Calculated properties

According to HISS, orthorhombic Ag4Al3 (Immm) (-2% biaxial strain in the (001) plane) has a computed band gap of 0.00 eV. According to RS-DDH, monoclinic KClF2 (C2/m) has a computed band gap of 8.24 eV. According to HSE, tetragonal Ca4AsTe2Cl (I4/mmm) has a computed band gap of 2.35 eV. According to HISS+SOC, tetragonal CdInAlTe4 (I-4) (on the lattice of ZnInAlTe4) has a computed band gap of 1.86 eV. According to HSE, rhombohedral ZnAl2TiO6 (R3) has a computed band gap of 4.90 eV. According to r2SCANh+SOC, trigonal In3Ga3As2Sb4 (P3m1) has a computed band gap of 0.45 eV. At the HSE level, tetragonal HgGa2SnAs4 (I-42m) shows a computed band gap of 0.16 eV. According to evGW@r2SCAN, orthorhombic ordered W0.25Mo0.75Te2 (Imm2) has a computed band gap of 1.17 eV. According to r²SCAN, tetragonal RbKCaH4 (I4mm) (+3.6% shear strain between [001] and [100]) has a computed band gap of 3.76 eV. According to evGW0@PBEsol, BeCd5S4Se2 (Cm) has a computed band gap of 2.05 eV. At the LDA level, rhombohedral LaSc2Ga2N5 (R-3m) shows a computed band gap of 0.29 eV. At the MS0 level, K5RbOTe2 (I4mm) shows a computed band gap of 1.78 eV. According to HSE, tetragonal EuAg2Zn2 (I4/mmm) (on the lattice of CaAg2Zn2) has a computed band gap of 0.00 eV. At the HSE level, T2-MgAl2C2 (P-3m1) shows a computed band gap of 2.52 eV. According to r²SCAN, cubic TiIrCdAl (F-43m) has a computed band gap of 0.43 eV. At the LDA level, tetragonal Li2YAlO4 (I-42m) shows a computed band gap of 5.23 eV. According to HISS, orthorhombic V5Al (Cmmm) (at 20 GPa) has a computed band gap of 0.00 eV. According to evGW0@r2SCAN, InGa5P4As2 (P3m1) (on the lattice of InAl5P4As2) has a computed band gap of 1.37 eV. At the evGW0@r2SCAN level, cubic BaCaAgBi (F-43m) shows a computed band gap of 0.40 eV. According to mBEEF, monoclinic Ba3La3AlGa2Si3 (C2) (on the lattice of Ca3La3AlGa2Si3) has a computed band gap of 0.00 eV. At the AM05 level, TiNbMnRu (Cmm2) shows a computed band gap of 0.00 eV. At the HSE level, BeO (F-43m) (+3% biaxial strain in the (001) plane) shows a computed band gap of 8.18 eV. As measured, unstrained BeO (wurtzite, P63mc) has a band gap of 10.6 eV. At the HSE level, 2H-tungsten diselenide shows a computed band gap of 1.50 eV. In experiments on it, the band gap is 1.2 eV (n-type). At the optB86b-vdW level, monoclinic Pb3CdSSe3 (Cm) shows a computed band gap of 0.81 eV.